1. rock-salt gallium telluride, -2% uniaxial strain along [111]: HSE06 mean atomic volume 25.1 Å³/atom [experiment: unstrained GaTe (C2/m): volume = 29.94 Å³/atom (diffraction)]
2. CuIn2AsSe2 (I-4m2), on the lattice of CuIn2AsTe2: r²SCAN mean nearest-neighbour (NN) spacing 2.655 Å, mean distance d_avg of the 4 nearest atoms from the Se site 2.663 Å
3. La2YGe (P4/mmm): PBEsol (ρλ)_avg over directions 12.67 10⁻¹⁶ Ω m², product of resistivity and electron mean free path in the ab plane 13.05 10⁻¹⁶ Ω m², (ρλ)_c 11.98 10⁻¹⁶ Ω m², isotropic Poisson ratio (VRH) 0.247, polycrystalline P-wave velocity 3.720 km/s, aggregate shear-wave velocity V_S 2.155 km/s
4. ZrGaTl2 (I4/mmm): optB88-vdW theoretical band gap E_g 0.00 eV
5. MgSnBr6 (R-3), +3% biaxial strain in the (0001) plane, other dimensions held: PBEsol (remark: without LO-TO splitting) highest Γ-point phonon frequency 216 cm⁻¹
6. 3R-silver indium oxide, -1.6% biaxial strain in the (11-20) plane: PBEsol+D3(BJ) mean atomic volume 14.4 Å³/atom [experiment: unstrained AgInO2 (R-3m): volume = 14.63 Å³/atom (diffraction)]
7. Zr2Rh3Si (R-3m): HSE06 theoretical band gap E_g 0.00 eV
8. CuSi (Immm), at 7.5 GPa: HSE06 theoretical band gap E_g 0.00 eV
9. Na3WO3F3 (R3): r²SCAN static relative permittivity 5.9
10. ordered Mg0.5Zn0.5O (I4_1/amd), -1.5% biaxial strain in the (001) plane: r²SCAN ΔE vs. the undeformed cell 4.157 meV atom⁻¹, average in-plane normal stress (+ tensile, − compressive) -4.747 GPa
11. Sr2SiF8 (C2/m): SevenNet-l3i5 (machine-learned potential) (remark: without LO-TO splitting) highest Γ-point phonon frequency 791 cm⁻¹
12. SrPbAlTaO6 (F-43m): SevenNet-l3i5 (machine-learned potential) G_VRH 91.32 GPa, E_Hill 233.0 GPa, highest zone-center phonon frequency of the computed cell 810.4 cm⁻¹, isotropic Poisson ratio (VRH) 0.276, polycrystalline P-wave velocity 6.036 km/s, aggregate shear-wave velocity V_S 3.359 km/s
13. Sn2PbTe3 (P6_322): PET-OMat-S (machine-learned potential) (remark: doubtful: the cell and its end members may not have kept one structure) PbTe–SnTe mixing energy (P63/mmc endmembers as reference) 3.420 meV atom⁻¹
14. AlClIBr (P1): r2SCAN+D3(BJ) mean atomic volume 29.0 Å³/atom
15. NaCuMgSnSe4 (I-4): vdW-DF-C09 effective mass of electrons 0.09 m₀
16. BaSrPH (P63mc): PET-OMat-S+D3(BJ) (machine-learned potential) lowest Γ-point phonon frequency excluding acoustic modes (imaginary reported as negative) 54.56 cm⁻¹
17. epsilon-Cu3Sn (Pmmn), +1.6% biaxial strain in the (001) plane: HSE06 near-Fermi-level density of states (DOS, window half-width ≈ 0.2 eV) 0.195 states/eV per atom, ΔE vs. the undeformed cell 2.697 meV atom⁻¹, average in-plane normal stress (+ tensile, − compressive) 1.984 GPa
18. Ag2InAlSe4 (I-4): r²SCAN theoretical direct band gap 1.045 eV
19. antimonselite (antimony selenide): optB88-vdW mean atomic volume 28.2 Å³/atom [experiment: volume = 27.09 Å³/atom (diffraction)]
20. FePt2Ni (P4/mmm): r²SCAN near-Fermi-level density of states (DOS, window half-width ≈ 0.2 eV) 0.563 states/eV per atom, Fermi velocity averaged over the Fermi surface 4.503 10⁵ m/s, spin polarization ratio near the Fermi energy -55.43 %, largest local magnetic moment (spin contribution) 3.497 μ_B
21. CaMg2Ga2N4 (Cm): r2SCAN+SOC theoretical direct band gap 2.183 eV
22. GdPd2In (Fm-3m), -1% biaxial strain in the (001) plane: PBEsol+DMFT largest local d moment surviving at long times in the paramagnet 0.016 μ_B, maximum equal-time d-shell moment 0.733 μ_B, quasiparticle mass renormalisation 1.011
23. WAl (Cmcm): PET-MAD-S 1.6 (machine-learned potential) mean atomic volume 15.2 Å³/atom
24. Sr2ZnAlIn2 (P1): r2SCAN+D3(BJ) mean atomic volume 26.3 Å³/atom